Calculated properties

GGA-PBEsol gives tellurium in #152 (uniaxially strained by -1% along [0001]) (remark: doubtful: it relaxed to a cell whose proportions differ from the given one's by over 8%) a theoretical band gap of 0.03 eV. Measurements on unstrained Te (hexagonal, P3121) find a band gap of 0.32 eV (electrical conductivity). HSE gives Ca2SnGeSe4 in P2/m (-2.25% biaxial strain in the (001) plane) a theoretical band gap of 1.58 eV. HSE predicts that YHfAl₆ in #187 has a theoretical band gap of 0.00 eV. RS-DDH predicts that VH₄O₂Br₂ in #12 (remark: not the ground state) has a theoretical band gap of 4.72 eV. r²SCAN+D3(BJ) gives NbS₂Cl₂ in #12 a theoretical band gap of 1.65 eV. In experiments on it, the band gap is 1.89 eV (single crystal, 298 K, indirect, optical absorption). HSE predicts that Mg₅ZnS₂Te₄ in #156 (-1.2% (0001) biaxial strain) has a theoretical band gap of 2.44 eV. HSE12 predicts that Mo₄C₃ in #160 has a theoretical band gap of 0.00 eV. HSE gives Sc₂GaAlN₄ in #123 (+1.2% (001) biaxial strain) a theoretical band gap of 1.55 eV. optB88-vdW predicts that CdSbBr in #11 (in the CdSbI lattice) has a theoretical band gap of 0.00 eV. evGW0@r²SCAN gives YInGe₂O₇ in #5 a theoretical band gap of 5.47 eV. HISS+SOC predicts that lanthanum silver oxysulfide in #67 (in the LaAuOS lattice) has a theoretical band gap of 2.84 eV. HSE predicts that LiMgBi in #166 has a theoretical band gap of 1.32 eV. Experiment gives LiMgBi (antifluorite type, F-43m) a band gap of 0.4 eV. HSE gives AgCuSi in #216 a theoretical band gap of 0.00 eV. SCAN gives ScInCO in #186 a theoretical band gap of 1.19 eV. GW (G0W0 from HSE06) gives CsMgRhCl₆ in #149 a theoretical band gap of 5.04 eV. HSE gives CuCdInS3 in Cm a theoretical band gap of 1.13 eV. r²SCAN+rVV10 gives CdZn₅Se₆ in #160 a theoretical band gap of 1.43 eV. Measurements on CdZn5Se6 (alloy, F-43m) find a band gap of 2.43 eV (295 K, free-exciton photoluminescence). HSE06+D3(BJ) predicts that Nb₂S in #129 (uniaxially strained by +3% along [110]) has a theoretical band gap of 0.00 eV. HSE predicts that In5Br3I2 in C2/m has a theoretical band gap of 1.60 eV. optB88-vdW predicts that PtZn₂Al in #123 has a theoretical band gap of 0.00 eV. HSE gives Y₂IrNi₃ in #166 a theoretical band gap of 0.00 eV. r²SCAN+SOC predicts that Ti4CN2 in I4/mmm (on the lattice of Hf4CN2) has a theoretical band gap of 0.00 eV. DD-r²SCANH predicts that LaBiO2I2 in P4mm has a theoretical band gap of 2.73 eV. HSE gives BaSrZn₂O₂S₂ in #156 a theoretical band gap of 3.73 eV. GGA-PBEsol gives AlInN₂ in #115 (uniaxially strained by +3% along [100]) a theoretical band gap of 1.00 eV. In experiments on Al0.5In0.5N (alloy, wurtzite, P63mc), the optical gap is 2.56 eV (film, sputtered on sapphire, degenerate n-type 10^20-10^21 cm-3, Burstein-Moss shifted). HSE gives GeSiS2Se2 in C2 a theoretical band gap of 2.89 eV. rVV10 predicts that BiSbSTe₂ in #8 (uniaxial [010] strain of +2%, laterally clamped) has a theoretical band gap of 0.23 eV. HISS predicts that MgHg₃ZnTe₅ in #160 (uniaxial [11-20] strain of +2.4%, laterally clamped) has a theoretical band gap of 0.75 eV. r²SCANh gives Cs₂MoF₅ in #123 (remark: not the ground state) a theoretical band gap of 3.05 eV. GGA-PBEsol predicts that Zr₃Pd₅AuAl₃ in #44 has a theoretical band gap of 0.00 eV. HSE predicts that MgCdZnO₃ in #156 (uniaxially strained by +1.5% along [1-100]) has a theoretical band gap of 1.98 eV. DD-RSH-CAM gives Rb₂PtF₄Cl₂ in #139 (in the Cs₂PtF₄Cl₂ lattice) a theoretical band gap of 6.41 eV.